HfZrTaTe6 (P3m1) was studied in v2-sregTM, where its DOS within ~0.2 eV of EF equals 0.438 states/eV per atom.
Sc4NO3 (Pm-3m) was studied in HSE06, where its DOS within ~0.2 eV of EF equals 0.248 states/eV per atom, its G_Hill equals 139.2 GPa, its polycrystalline Young's modulus (Hill) equals 339.9 GPa, its c11 equals 428.6 GPa, its c12 equals 89.62 GPa and its c44 equals 122.1 GPa.
Within LDA (VWN), CuYSi (#129) (at 3 GPa) is found to have a DOS within ~0.2 eV of EF of 0.391 states/eV per atom.
Experimentally, Fe3N (P6322) has an ordered moment of 2 μB (powder, for Fe, SQUID magnetometry). Within PBEsol+SOC, triiron nitride (#187) is found to have a DOS within ~0.2 eV of EF of 1.218 states/eV per atom, a maximum spin magnetic moment on a single atom of 2.079 Bohr magnetons and a highest atom-resolved orbital moment mL in absolute value of 0.062 Bohr magnetons.